When CaPtSi2 in P63/mmc is calculated with SOGGA, the atomic volume is 17.5 A^3/atom.
We ran MACE-MPA-0 (machine-learned potential) on Ir2NiCuAl4 in Cmmm and found that its atomic volume is 13.1 A^3/atom.
Measurements on CuAlS2 (I-42d) find a volume of 18.57 Å³/atom (diffraction). When chalcopyrite copper aluminum disulfide is calculated with HSE06 hybrid DFT, the atomic volume is 18.5 A^3/atom.
We ran DFT (PBEsol) on Zr4AgCu in Cmmm and found that its atomic volume is 19.7 A^3/atom.
In experiments on Cu3Sn (Pmmn), the volume is 14.05 Å³/atom (diffraction). We ran HISS on epsilon-Cu3Sn in Pmmn and found that its atomic volume is 14.3 A^3/atom.
When ordered Sn0.6Ge0.4 in Imm2 is calculated with DFT (PBEsol), the atomic volume is 29.9 A^3/atom.
We ran PET-MAD-S 1.6 (machine-learned potential) on Nb7Ta in I4/mmm and found that its atomic volume is 18.2 A^3/atom.
When NdInOSe2 in P4/nmm (3 GPa) is calculated with DFT (PBEsol), the atomic volume is 20.2 A^3/atom.
We ran DFT (PBEsol) on Pb3HgTe4 in C2/m and found that its atomic volume is 31.8 A^3/atom.
When Ta5Cr in P4/mmm is calculated with DFT (PBEsol), the atomic volume is 16.6 A^3/atom.
We ran BEEF-vdW on Rb3K3OS2 in Fmm2 and found that its atomic volume is 31.6 A^3/atom.
When PdAu2Sn4 in R-3m is calculated with SevenNet-0 (machine-learned potential) (remark: doubtful: it relaxed to a cell whose proportions differ from the given one's by over 8%), the atomic volume is 23.9 A^3/atom.
We ran DFT (PBEsol) on Ga2SeTe2 in Cc and found that its atomic volume is 29.0 A^3/atom.
When RhPt in R-3m is calculated with DFT (PBEsol), the atomic volume is 14.3 A^3/atom.
When HfOI2 in Cm is calculated with r²SCAN+D3(BJ), the atomic volume is 24.0 A^3/atom.
We ran r²SCAN+rVV10 on ordered Tl2S0.5Se0.5 in C2/m and found that its atomic volume is 30.7 A^3/atom.
We ran DFT-LDA on trigonal cesium nonachlorodibismuthate and found that its atomic volume is 29.4 A^3/atom.
When Cu3ScS4 in Cmmm is calculated with r2SCAN meta-GGA, the atomic volume is 15.8 A^3/atom.
We ran PET-OMat-S (machine-learned potential) on BaGa2Ge2 in I4/mmm and found that its atomic volume is 24.3 A^3/atom.
When B2Ga2Al3As7 in R3m is calculated with PET-OMat-S (machine-learned potential), the atomic volume is 20.9 A^3/atom.
When YPtP2 in I-4m2 is calculated with DFT (PBEsol), the atomic volume is 18.1 A^3/atom.
Experimentally, unstrained Cu2ZnSnS4 (I-4) has a volume of 20.02 Å³/atom (293 K, diffraction). We ran DFT-LDA on Cu2ZnSnS4 in P-42m (-3.6% biaxial strain in the (001) plane) and found that its atomic volume is 18.3 A^3/atom.
When VS2 (vanadium disulfide) in R-3m is calculated with r²SCAN+rVV10 (remark: not the ground state; doubtful), the atomic volume is 17.5 A^3/atom.
When Mg2Zn4Se3Te3 in P3m1 is calculated with PET-OMAD-S (machine-learned potential), the atomic volume is 26.6 A^3/atom.
We ran r2SCAN meta-GGA on Pd4S (tetrapalladium sulfide) in P-42_1c and found that its atomic volume is 14.9 A^3/atom.
When unstrained ZrMo2O8 (C2/c) is measured, the volume is 13.00 Å³/atom (diffraction). We ran PET-OMAD-S (machine-learned potential) on ZrMo2O8 (zirconium molybdate) in C2/c (-2.25% strain applied along the [001] axis) and found that its atomic volume is 12.8 A^3/atom.
When NbNiCuAl in P6_3mc is calculated with r2SCAN meta-GGA, the atomic volume is 13.8 A^3/atom.
As measured, unstrained RuAl (Pm-3m) has a volume of 13.39 Å³/atom (diffraction). When B2 ruthenium aluminide in Pm-3m (-2.4% strain applied along the [001] axis) is calculated with r2SCAN meta-GGA, the atomic volume is 13.1 A^3/atom.
We ran r2SCAN meta-GGA on La2PtSi3 in Imm2 and found that its atomic volume is 21.9 A^3/atom.
We ran r2SCAN meta-GGA on ordered InAs0.25Sb0.75 in Pmm2 ((001)-plane biaxial strain: -1%) and found that its atomic volume is 33.2 A^3/atom.
When Ta5Ru in Cmmm (+4.5% uniaxial strain along [100]) is calculated with DFT (PBEsol), the atomic volume is 17.1 A^3/atom.
Experimentally, NiPtF6 (R-3) has a volume of 12.00 Å³/atom (diffraction). We ran r2SCAN meta-GGA on NiPtF6 in R-3 and found that its atomic volume is 11.9 A^3/atom.